r2SCAN gives PdSc$_6$Sb$_2$ in P$\bar{6}$2m an abs(C$_Q$) for Sb of 13.8 MHz and a max. NQR freq. (Sb) of 4.15 MHz.
r2SCAN+rVV10 gives DyPm$_2$Cs$_3$Se$_6$ in C2/m a hole effective mass along a of 0.57 m₀, a m*$_h$,b of 0.57 m₀ and an effective mass of holes along c* of 3.7 m₀.
r2SCAN predicts that SrGeAs$_2$O$_8$ in C2/m has an elastic stiffness C46 of -14.9 GPa.
r2SCAN gives the 237Np Mössbauer spectrum of NpAgSr$_2$O$_6$ in C2/m a Np Mössbauer isomer shift with respect to NpAl$_2$ of -61 mm/s.
r2SCAN gives TbFeGe2 in P21/m an elastic stiffness C11 of 165 GPa, an elastic stiffness C12 of 63.5 GPa, an elastic stiffness C13 of 60.7 GPa, an elastic stiffness C22 of 153 GPa, an elastic stiffness C23 of 67.7 GPa and an elastic stiffness C33 of 157 GPa.
r2SCAN gives IrNi$_3$La$_2$As$_4$ in P$\bar{4}$m2 a (ρλ)_max (worst transport axis) of 35.6 ×10⁻¹⁶ Ω m² and a spin polarization P of the electric current of 30 %.
r2SCAN+rVV10 gives ThHg$_2$Cs$_2$I$_6$ in C2/m a mean Bader atomic volume of cesium of 42.5 Å^3, a mean Bader atomic volume of mercury of 42.6 Å^3, a mean Bader atomic volume of thorium of 23.1 Å^3 and a mean Bader atomic volume of iodine of 51.6 Å^3.
r2SCAN+U+rVV10 predicts that Fr2CuMnCl6 in I4/mmm has an effective mass of electrons in the (001) plane of 0.69 m₀.
r2SCAN shifted to the HSE06 gap predicts that Sr6CrN5 in P63/mcm has an ordinary-ray index of refraction at a wavelength of 589 nm of 2.29 and a n$_c$(589 nm) of 4.03.
r2SCAN gives Ni$_{16}$Co$_{13}$ in I$\bar{4}$3m a cobalt 3d occupation number per atom of 7.7, a centre of gravity of the occupied Co 3d states with respect to the Fermi energy of -3.19 eV, a nickel 3d occupation number per atom of 8.8 and a centre of gravity of the occupied Ni 3d states with respect to the Fermi energy of -2.27 eV.
r2SCAN+rVV10 gives C13H10IN3O7 in P-1 a theoretical band gap of 2.0 eV.
r2SCAN+U gives UBaNaO$_4$ in I4mm a ⟨q$_{Bader}$⟩(Na) of 0.90 e, a ⟨q$_{Bader}$⟩(Ba) of 1.57 e, a ⟨q$_{Bader}$⟩(U) of 2.77 e and a ⟨q$_{Bader}$⟩(O) of -1.31 e.
GW (G0W0 from r2SCAN) predicts that BiB2O4F in P32 has a theoretical band gap of 6.9 eV. When it is measured, the band gap is 4.43 eV (powder, 295 K, UV-Vis diffuse reflectance).
r2SCAN+rVV10 gives C$_{14}$H$_{12}$O$_2$Se in C2/c a slope of E$_g$ versus pressure of -102 meV/GPa, a theoretical volumetric deformation potential of the energy gap of 1.38 eV, a theoretical hydrostatic deformation potential of the lowest direct gap (dE/d ln V) of 0.72 eV and a bulk modulus B of 13.5 GPa.
r2SCAN predicts that VCo$_2$Ge in Fm$\bar{3}$m has a cobalt 3d occupation number per atom of 7.9, a centre of gravity of the occupied Co 3d states with respect to the Fermi energy of -2.75 eV, a vanadium 3d occupation number per atom of 4.0, a centre of gravity of the occupied V 3d states with respect to the Fermi energy of -2.60 eV, a germanium 4s occupation number per atom of 1.4 and a centre of gravity of the occupied Ge 4s states with respect to the Fermi energy of -10.71 eV.
r2SCAN predicts that FeMn$_2$TaC in P4/mmm has an electronic density of states at the Fermi level N(E$_F$) of 0.33 per eV per atom.